First-principles data

crystal & symmetry & case & method & remark & result & experimental value \\
\hline
h-ScN & #194 & -3% uniaxial strain along [0001] & GGA-PBEsol & doubtful & orientationally averaged electronic relative permittivity ε$_{r}$,∞ 8.392; direction-averaged n(0) 2.897 & ScN (Fm-3m): electronic permittivity 8.3 (film, spectroscopic ellipsometry); unstrained ScN (Fm-3m): refractive index 2.46 \\
Mg$_{2}$CdZnO$_{4}$ & #156 & at 3 GPa & LDA & doubtful & orientationally averaged electronic relative permittivity ε$_{r}$,∞ 4.196 & - \\
alpha-quartz SiO$_{2}$ & - & +2% biaxial strain in the (0001) plane & LDA & - & orientationally averaged electronic relative permittivity ε$_{r}$,∞ 2.410 & unstrained SiO2 (α-quartz, P3121): electronic permittivity 2.4 \\
InAlN2 & P3m1 & -2% biaxial strain in the (11-20) plane & GGA-PBEsol & doubtful & orientationally averaged electronic relative permittivity ε$_{r}$,∞ 6.142 & - \\
perovskite BaZrS$_{3}$ & - & +3% biaxial strain in the (100) plane & r²SCAN & doubtful & orientationally averaged electronic relative permittivity ε$_{r}$,∞ 6.617; direction-averaged n(0) 2.572 & - \\
ZnTe & F-43m & +1.6% uniaxial strain along [001], other dimensions held & GGA-PBE & doubtful & orientationally averaged electronic relative permittivity ε$_{r}$,∞ 9.238 & unstrained ZnTe (F-43m): electronic permittivity 7.28 (300 K) \\
CdCl$_{2}$ & #166 & - & PBE+D2 & - & orientationally averaged electronic relative permittivity ε$_{r}$,∞ 3.495; direction-averaged n(0) 1.870; optical anisotropy Δn (n$_{e}$ − n$_{o}$) -0.169 & refractive index 1.85 (at 589 nm, middle principal value) \\
alpha-GaN & - & - & PBE+D3(BJ) & - & orientationally averaged electronic relative permittivity ε$_{r}$,∞ 5.973 & electronic permittivity 5.35 \\
InTeCl & #186 & - & PBE+D3(BJ) & doubtful & orientationally averaged electronic relative permittivity ε$_{r}$,∞ 7.897; direction-averaged n(0) 2.810 & - \\
ordered Cd$_{0.5}$Zn$_{0.5}$S & #156 & +2% uniaxial strain along [0001] & GGA-PBEsol & doubtful & orientationally averaged electronic relative permittivity ε$_{r}$,∞ 6.247; direction-averaged n(0) 2.499 & - \\
B3 AlP & - & +1.6% uniaxial strain along [110], other dimensions held & GGA-PBE & - & orientationally averaged electronic relative permittivity ε$_{r}$,∞ 8.111; direction-averaged n(0) 2.848 & unstrained AlP (F-43m): refractive index 2.97 (at the band gap energy); unstrained AlP (cubic, F-43m): electronic permittivity 7.4 \\
defect chalcopyrite CdIn$_{2}$Te$_{4}$ & #82 & +1.6% uniaxial strain along [001] & GGA-PBEsol & doubtful & orientationally averaged electronic relative permittivity ε$_{r}$,∞ 10.53; direction-averaged n(0) 3.244 & - \\
AgTaO$_{3}$ & #167 & - & GGA-PBEsol & - & orientationally averaged electronic relative permittivity ε$_{r}$,∞ 6.993; direction-averaged n(0) 2.644 & - \\
ordered In$_{0.5}$Al$_{0.5}$P & #115 & +2% biaxial strain in the (001) plane & GGA-PBEsol & doubtful & orientationally averaged electronic relative permittivity ε$_{r}$,∞ 9.764; direction-averaged n(0) 3.125 & In0.5Al0.5P (alloy, F-43m): refractive index 2.9251 (film, at 1735.21 nm, spectroscopic ellipsometry at 1.735 µm) \\
SnSi4C5 & I-4m2 & +0.75% biaxial strain in the (001) plane & GGA-PBE & doubtful & orientationally averaged electronic relative permittivity ε$_{r}$,∞ 7.631; direction-averaged n(0) 2.762 & - \\
TlBr & #221 & on the lattice of TlCl & GGA-PBEsol & doubtful & orientationally averaged electronic relative permittivity ε$_{r}$,∞ 7.810; direction-averaged n(0) 2.795 & unstrained TlBr (cubic, Pm-3m): refractive index 2.418 (at 589 nm); unstrained TlBr (phase not stated): electronic permittivity 5.64 (at 5 K or lower) \\
AlN & #225 & +3.6% shear strain between [001] and [110] & GGA-PBEsol & - & orientationally averaged electronic relative permittivity ε$_{r}$,∞ 5.163 & unstrained AlN (P63mc): electronic permittivity 4.6 \\
Na$_{6}$S$_{5}$O & #157 & - & GGA-PBEsol & doubtful & orientationally averaged electronic relative permittivity ε$_{r}$,∞ 3.744; direction-averaged n(0) 1.935 & - \\
anatase-type ZrO2 & I41/amd & -2.25% uniaxial strain along [001] & GGA-PBE & - & orientationally averaged electronic relative permittivity ε$_{r}$,∞ 4.428; direction-averaged n(0) 2.104; optical anisotropy Δn (n$_{e}$ − n$_{o}$) -0.045 & unstrained ZrO2 (cubic, Fm-3m): refractive index 2.1588 (at 587.566 nm, 298 K, yttria-stabilised cubic zirconia); unstrained ZrO2 (phase not stated): size of the birefringence 0.07; unstrained ZrO2 (tetragonal, P42/nmc): electronic permittivity 4.9 (orientation average) \\
HfS3 & P21/m & +4.5% biaxial strain in the (001) plane, other dimensions held & PBE+D3(BJ) & doubtful & orientationally averaged electronic relative permittivity ε$_{r}$,∞ 6.905; direction-averaged n(0) 2.628 & - \\
Al$_{3}$As$_{2}$Sb & #119 & +1% biaxial strain in the (001) plane & GGA-PBE & doubtful & orientationally averaged electronic relative permittivity ε$_{r}$,∞ 10.69; direction-averaged n(0) 3.270 & - \\
3C-SiC & #216 & +3% biaxial strain in the (001) plane & PBE+D3 & - & orientationally averaged electronic relative permittivity ε$_{r}$,∞ 7.089; direction-averaged n(0) 2.663; optical anisotropy Δn (n$_{e}$ − n$_{o}$) -0.040 & unstrained SiC (3C, F-43m): electronic permittivity 6.5; unstrained SiC (beta, F-43m): refractive index 2.66 (at 568 nm); unstrained SiC (phase not stated): size of the birefringence 0.043 (single crystal, at 589 nm) \\
SeO$_{2}$ & #92 & - & GGA-PBEsol & - & orientationally averaged electronic relative permittivity ε$_{r}$,∞ 5.397; direction-averaged n(0) 2.323; optical anisotropy Δn (n$_{e}$ − n$_{o}$) 0.125 & SeO2 (P42/mbc): refractive index 1.76 (at 589 nm), size of the birefringence 0.03 (at 589 nm) \\
chalcopyrite ZnSiAs$_{2}$ & #122 & - & GGA-PBE & doubtful & orientationally averaged electronic relative permittivity ε$_{r}$,∞ 13.30; direction-averaged n(0) 3.646 & electronic permittivity 10.308 (in the basal plane), refractive index 3.1 (experimental value quoted from a compilation) \\
zinc-blende BP & F-43m & - & GGA-PBEsol & - & orientationally averaged electronic relative permittivity ε$_{r}$,∞ 9.336; direction-averaged n(0) 3.055; optical anisotropy Δn (n$_{e}$ − n$_{o}$) 0.000 & electronic permittivity 8.6 (zincblende), refractive index 3.34 (at 458 nm, 298 K, Brewster angle) \\
MgCdZnO3 & P3m1 & +2% biaxial strain in the (11-20) plane & GGA-PBEsol & doubtful & orientationally averaged electronic relative permittivity ε$_{r}$,∞ 5.216; direction-averaged n(0) 2.284 & - \\
ordered Sn$_{0.5}$Si$_{0.5}$C & #186 & -1.5% uniaxial strain along [0001] & GGA-PBEsol & - & orientationally averaged electronic relative permittivity ε$_{r}$,∞ 8.351 & - \\
NbCl$_{5}$ & #14 & - & r2SCAN+D3(BJ) & - & orientationally averaged electronic relative permittivity ε$_{r}$,∞ 3.232; direction-averaged n(0) 1.798 & - \\
wurtzite AlSb & - & - & LDA & doubtful & orientationally averaged electronic relative permittivity ε$_{r}$,∞ 11.57 & AlSb (F-43m): electronic permittivity 10.24 (300 K) \\
alpha-PbO2-type GeO$_{2}$ & #60 & - & LDA & - & orientationally averaged electronic relative permittivity ε$_{r}$,∞ 4.594; direction-averaged n(0) 2.143 & GeO2 (P42/mnm): electronic permittivity 4.4 (along c); GeO2 (amorphous): refractive index 1.61 (at 587.1 nm) \\
rock-salt MgO & - & - & GGA-PBE & - & orientationally averaged electronic relative permittivity ε$_{r}$,∞ 3.240; direction-averaged n(0) 1.800; optical anisotropy Δn (n$_{e}$ − n$_{o}$) 0.000 & electronic permittivity 2.964 (cubic), refractive index 1.74 (periclase, visible light) \\
wurtzite GaP & #186 & +1.5% biaxial strain in the (0001) plane & GGA-PBE & doubtful & orientationally averaged electronic relative permittivity ε$_{r}$,∞ 10.57 & unstrained GaP (F-43m): electronic permittivity 9.1 (300 K) \\